According to HSE06, MgAsP (C222) has a calculated minimum direct band gap of 1.759 eV and a median of the optical transition energies of 4.960 eV.
According to HSE06+D3, 1T-HfSe$_2$ (P-3m1) (+1.5% [0001] uniaxial strain) has a calculated minimum direct band gap of 2.240 eV, a directionally averaged hole effective mass (harmonic mean) of 0.264 m_0, a strain energy E$_s$ of 0.259 meV atom⁻¹ and a uniaxial stress (+ tensile, − compressive) of 0.310 GPa. In experiments on unstrained HfSe2 (1T, P-3m1), the smallest direct gap is 2.02 eV (reflectivity).
At the M06 level, C$_6$H$_8$O$_4$ (P1) shows a calculated minimum direct band gap of 5.822 eV.
At the PBE0-1/3 level, BaAl2ZrO6 (R32) shows a calculated minimum direct band gap of 6.134 eV.
According to evGW0@r2SCAN, TiVO3 (R3c) has a calculated minimum direct band gap of 1.040 eV.
According to HSEsol, the indium bromide InBr (Cmcm) has a calculated minimum direct band gap of 1.398 eV. In the lab, InBr (Cmcm) shows a smallest direct gap of 2.33 eV (2 K, polarised reflection).
According to HSE06, Na2Li4Ac2BiSb3 (Cm) has a calculated minimum direct band gap of 0.783 eV.
At the HSE06 level, the yttrium lithium oxide YLiO$_2$ (P6$_3$/mmc) shows a calculated minimum direct band gap of 4.896 eV and a directionally averaged hole effective mass (harmonic mean) of 1.338 m_0.
According to evGW0@r2SCAN, Zr$_2$N$_2$O (I4/mmm) (+1% (100) biaxial strain) has a calculated minimum direct band gap of 3.166 eV.
According to HSE06, MgCu$_2$SiSSe$_3$ (Cm) (-0.8% (001) biaxial strain) has a calculated minimum direct band gap of 2.244 eV, a directionally averaged hole effective mass (harmonic mean) of 0.508 m_0, a strain energy E$_s$ of 0.687 meV atom⁻¹ and a ⟨σ$_∥$⟩ (tension positive) of -0.655 GPa.
At the TM level, Rb$_3$NbSe$_2$Te$_2$ (Fmm2) shows a calculated minimum direct band gap of 1.537 eV.
At the SCAN0 level, PbHfSiO5 (C2/c) (on the lattice of CaHfSiO5) shows a calculated minimum direct band gap of 5.637 eV.
At the MS2 level, the cesium aluminum fluoride Cs$_3$AlF$_6$ (Fm-3m) shows a calculated minimum direct band gap of 6.967 eV.
According to GW (G₀W₀@r2SCAN), W2CrSe4Te2 (P3m1) (at 8 GPa) has a calculated minimum direct band gap of 0.951 eV.
According to GW (G₀W₀@PBE), cubic Mg$_2$Si (+0.8% [111] uniaxial strain) has a calculated minimum direct band gap of 2.320 eV. Experiment gives unstrained Mg2Si (Fm-3m) a smallest direct gap of 2.17 eV.
According to M08-SO, ordered Hg$_{0.4}$Zn$_{0.6}$S$_{0.8}$Te$_{0.2}$ (R3m) has a calculated minimum direct band gap of 1.409 eV.
According to HSE06+D3(BJ), C$_8$H$_4$As$_2$ (P2$_1$/c) (at p = 4.5 GPa) (remark: doubtful) has a calculated minimum direct band gap of 1.156 eV.
At the SCAN level, ordered GaTe$_{0.25}$Se$_{0.75}$ (Cm) ([010] axis strained by +2.4%, remaining dimensions unchanged) shows a calculated minimum direct band gap of 0.837 eV.
According to GW (G₀W₀@HSE06), Bi2Si2O7 (C2/m) (-0.5% biaxial strain in the (001) plane) has a calculated minimum direct band gap of 4.298 eV.
At the r2SCAN level, Zn$_2$CdPb$_4$STe$_6$ (Cm) shows a calculated minimum direct band gap of 1.276 eV.
At the PBEsol level, the sodium strontium iron nitride NaSr$_2$Fe$_2$N$_3$ (C2/c) (-3% [100] uniaxial strain) shows a calculated minimum direct band gap of 0.333 eV.
At the HSE06 level, In$_4$Ga$_3$P$_3$As$_4$ (R3m) (at p = 6 GPa) shows a calculated minimum direct band gap of 1.139 eV.
At the mTASK level, CsHgNO$_3$Cl$_2$ (P6$_3$/mmc) shows a calculated minimum direct band gap of 4.381 eV. In experiments on it, the band gap is 3.1 eV.
According to HSE06, Cd4SSe3 (Pmm2) has a calculated minimum direct band gap of 1.570 eV and a directionally averaged hole effective mass (harmonic mean) of 0.320 m_0.